Formula	Space group	Case	Functional	Remark	Result	lab value
La2LiO6Ru	C2/m, no. 12	-	r2SCAN meta-GGA	not the ground state; without LO-TO splitting	highest zone-center phonon 705 cm⁻¹	-
Ca3WO6	C2/m	+1.5% uniaxial strain along [100]	DFT (PBEsol)	-	mean electronic relative permittivity 4.404; long-wavelength refractive index (mean over directions) 2.099	-
CaMgPd2Ga2	P-3m1	-	DFT (PBEsol)	without LO-TO splitting	highest zone-center phonon 261 cm⁻¹	-
EuILa2O4	P4/mmm, no. 123	-	LDA+U	-	largest spin moment on one atom 5.960 μB	-
ZnN2F2	C2/m	at 1 GPa	HSE06+D3(BJ)	doubtful	volume 13.5 Å³ per atom	-
palladium diantimonide	Pnnm, no. 58	-	DFT (PBEsol)	-	volume 23.4 Å³ per atom	PdSb2 (Pa-3): volume 22.45 Å³/atom (diffraction)
NbW2	Cmcm, no. 63	under biaxial strain of +2.4% in the (100) plane	PET-OMAD-S (machine-learned potential)	without LO-TO splitting	highest zone-center phonon 234 cm⁻¹	-
Cl6PtSe2	P-1, no. 2	-	PET-OMat-S+D3(BJ) (machine-learned potential)	-	bulk modulus 11 GPa	-